Benchmark for C5H14AsF3O2P2 (P-1)

Volume. Calculations give 9.39 Å³/atom with r2SCAN+rVV10. In the lab it is 9.89 Å³/atom (120 K, diffraction).